Simulation summary

We ran r²SCAN on a C dopant on a Ge site in Cu2GeTe3 (copper germanium telluride) [#8] (substitution level 1/5) and found that its unit-cell parameter a is 7.221 Å, its b-axis lattice constant is 12.48 Å, its c lattice constant is 4.267 Å, its average bond length at the dopant site (4 nearest neighbors) is 2.289 Å and its ΔV_atom/V_atom is -3.582 %. In the lab, RuAl2 (Fddd) shows a = 8.011, b = 4.716, c = 8.788 Å (orthorhombic TiSi2 type, ceramic, powder XRD, on the paper's own axes). We ran r²SCAN on C54 RuAl2 and found that its unit-cell parameter a is 4.707 Å, its b-axis lattice constant is 7.979 Å and its c lattice constant is 8.783 Å. In experiments on Sr3Al2Sn2 (Immm), a = 4.465, b = 4.944, c = 19.795 Å (diffraction, on the paper's own axes). When Sr3Al2Sn2 [Immm] is calculated with r²SCAN, the unit-cell parameter a is 4.494 Å, the b-axis lattice constant is 4.986 Å, the c lattice constant is 19.94 Å, the crystallographic density Dx is 4.120 g/cm3, the mean NN distance is 2.997 Å and the minimum interatomic distance is 2.526 Å. We ran r²SCAN on a Sc dopant on a Co site in B2 CoFe (with 6.25% scandium) and found that its unit-cell parameter a is 2.857 Å, its average bond length at the dopant site (8 nearest neighbors) is 2.553 Å and its ΔV_atom/V_atom is 1.949 %. Measurements on Cu2HgSnTe4 (I-42m) find a = 6.194 Å (tetragonal). We ran GGA-PBEsol on stannite Cu2HgSnTe4 (remark: doubtful: the k-mesh, or the interpolation on it, may be too coarse) and found that its unit-cell parameter a is 6.241 Å and its c lattice constant is 12.16 Å. When Rb substituting for Cs in Cs2TaBr2I4 [C2/m] (1 in 8) is calculated with r²SCAN, the unit-cell parameter a is 10.94 Å, the b-axis lattice constant is 11.68 Å, the c lattice constant is 8.002 Å, the average bond length at the dopant site (12 nearest neighbors) is 4.022 Å and the ΔV_atom/V_atom is -0.628 %. We ran r²SCAN on Hg2 Se1 Te3 Zn2 [#6] and found that its unit-cell parameter a is 7.635 Å, its b-axis lattice constant is 4.405 Å and its c lattice constant is 14.66 Å. We ran r²SCAN+D3(BJ) on As8 Te3 [#12] and found that its unit-cell parameter a is 6.725 Å, its b-axis lattice constant is 3.882 Å and its c lattice constant is 20.47 Å. When a Mg dopant on a Zn site in C1 Co3 Zn1 [#166] (substitution level 1/7) is calculated with r²SCAN (remark: doubtful: the cells may be in different spin or electronic states, so their differences needn't come from the stated change), the unit-cell parameter a is 5.296 Å, the c lattice constant is 6.504 Å, the average bond length at the dopant site (12 nearest neighbors) is 2.707 Å and the ΔV_atom/V_atom is -0.937 %. When Sr2Pt2Sn [C2/c] is calculated with r²SCAN, the unit-cell parameter a is 10.18 Å, the b-axis lattice constant is 5.982 Å, the c lattice constant is 8.443 Å, the crystallographic density Dx is 9.063 g/cm3, the mean NN distance is 2.910 Å and the angle β between the conventional lattice vectors a and c is 102.7 deg. When As2 Ca1 Ru2 [#139] is calculated with r²SCAN, the unit-cell parameter a is 4.184 Å and the c lattice constant is 10.37 Å. We ran r²SCAN on a Ti dopant on an Al site (site 2 of 3) in Al3 Ga3 In2 P8 [#6] (substitution level 1/6) and found that its unit-cell parameter a is 6.846 Å, its b-axis lattice constant is 3.954 Å, its c lattice constant is 13.11 Å, its average bond length at the dopant site (4 nearest neighbors) is 2.443 Å and its ΔV_atom/V_atom is 0.780 %. When a Cu dopant on a Si site in B20 ruthenium monosilicide (substitution level 1/16) is calculated with r²SCAN, the unit-cell parameter a is 4.702 Å, the average bond length at the dopant site (13 nearest neighbors) is 2.695 Å and the ΔV_atom/V_atom is -0.241 %. When a Si dopant on a C site (site 1 of 2) in C2 N5 Nb4 Ta3 [#156] (with 25% silicon) is calculated with r²SCAN, the unit-cell parameter a is 2.971 Å, the c lattice constant is 20.73 Å, the average bond length at the dopant site (6 nearest neighbors) is 2.676 Å and the ΔV_atom/V_atom is 2.929 %. We ran r²SCAN on Al1 Ga1 La1 Pd1 [#160] and found that its unit-cell parameter a is 4.272 Å, its c lattice constant is 16.53 Å, its crystallographic density Dx is 6.522 g/cm3, its mean NN distance is 2.709 Å and its minimum interatomic distance is 2.530 Å. When Ba2 La1 O6 Ru1 [#2] is calculated with r²SCAN (remark: not the ground state), the unit-cell parameter a is 6.020 Å, the b-axis lattice constant is 6.025 Å and the c lattice constant is 6.059 Å. We ran r²SCAN on Ga1 Mn2 Mo1 [#123] (remark: doubtful) and found that its unit-cell parameter a is 3.165 Å, its c lattice constant is 5.819 Å, its crystallographic density Dx is 7.851 g/cm3, its mean NN distance is 2.664 Å and its minimum interatomic distance is 2.659 Å. In the lab, Po1 Ti1 (P63/mmc) shows a = 3.992, c = 6.569 Å. When Po1 Ti1 [#194] is calculated with r²SCAN, the unit-cell parameter a is 3.824 Å and the c lattice constant is 7.446 Å. When a Pd dopant on a vanadium site in zircon lutetium vanadate (substitution level 1/6) is calculated with r²SCAN, the unit-cell parameter a is 7.021 Å, the c lattice constant is 6.284 Å, the average bond length at the dopant site (4 nearest neighbors) is 1.858 Å and the ΔV_atom/V_atom is 1.249 %. When a (110) film of Cu8Sb (about 11 Å thick) is calculated with GGA-PBEsol, the unit-cell parameter a is 3.713 Å, the b-axis lattice constant is 11.02 Å, the mean NN distance is 2.508 Å and the distance between the outermost atomic planes is 9.216 Å. When a P dopant on a Se site (site 1 of 3) in S7 Se3 Sn4 Zr1 [#156] (substitution level 1/9) is calculated with r²SCAN+D3(BJ), the unit-cell parameter a is 3.693 Å, the c lattice constant is 30.16 Å, the average bond length at the dopant site (3 nearest neighbors) is 2.614 Å and the ΔV_atom/V_atom is -0.364 %. We ran r²SCAN on a Sc dopant on a Nb site in A15 triniobium aluminide (substitution level 1/24) and found that its unit-cell parameter a is 5.200 Å, its average bond length at the dopant site (14 nearest neighbors) is 3.069 Å and its ΔV_atom/V_atom is 0.989 %. We ran GGA-PBEsol on B2 C1 Rh2 U1 [#139] and found that its unit-cell parameter a is 3.723 Å and its c lattice constant is 10.27 Å. We ran r²SCAN on Rh3Bi2S2 [R-3m] and found that its unit-cell parameter a is 5.905 Å and its c lattice constant is 13.42 Å. We ran r²SCAN on a Mn dopant on a Sn site in Cr3Si-type Mo3Sn (substitution level 1/8) and found that its unit-cell parameter a is 5.077 Å, its average bond length at the dopant site (12 nearest neighbors) is 2.775 Å and its ΔV_atom/V_atom is -0.966 %. We ran r²SCAN on a Nb dopant on a Ta site in Pd3 Ta2 [#139] (substitution level 1/10) and found that its unit-cell parameter a is 2.821 Å, its c lattice constant is 19.94 Å, its average bond length at the dopant site (12 nearest neighbors) is 2.817 Å and its ΔV_atom/V_atom is 0.015 %. When a Pb dopant on a Sc site in delafossite ScCuO2 [#166] (substitution level 1/13) is calculated with r²SCAN, the unit-cell parameter a is 3.248 Å, the c lattice constant is 17.07 Å, the average bond length at the dopant site (6 nearest neighbors) is 2.367 Å and the ΔV_atom/V_atom is 2.300 %. We ran r²SCAN on a Nb dopant on a Cu site in stannite CZGSe (substitution level 1/8) and found that its unit-cell parameter a is 5.634 Å, its c lattice constant is 11.36 Å, its average bond length at the dopant site (4 nearest neighbors) is 2.473 Å and its ΔV_atom/V_atom is 3.566 %. When a Mn dopant on a W site in Ge2 Mo1 Si2 W1 [#38] (substitution level 1/6) is calculated with r²SCAN, the unit-cell parameter a is 4.606 Å, the b-axis lattice constant is 4.612 Å, the c lattice constant is 7.976 Å, the average bond length at the dopant site (10 nearest neighbors) is 2.622 Å and the ΔV_atom/V_atom is -0.606 %. When As3 Ge2 Li1 [#44] is calculated with r²SCAN, the unit-cell parameter a is 3.946 Å, the b-axis lattice constant is 11.99 Å, the c lattice constant is 5.836 Å, the crystallographic density Dx is 4.534 g/cm3, the mean NN distance is 2.415 Å and the average distance between Ge and its 4 nearest neighbours is 2.451 Å. We ran r²SCAN on Au1 Ni3 Sb8 [#148] and found that its unit-cell parameter a is 9.036 Å, its c lattice constant is 11.00 Å, its crystallographic density Dx is 8.628 g/cm3, its mean NN distance is 2.596 Å and its minimum interatomic distance is 2.566 Å. When Ba2 O6 Sn1 Ti1 [#225] is calculated with r²SCAN, the unit-cell parameter a is 8.132 Å.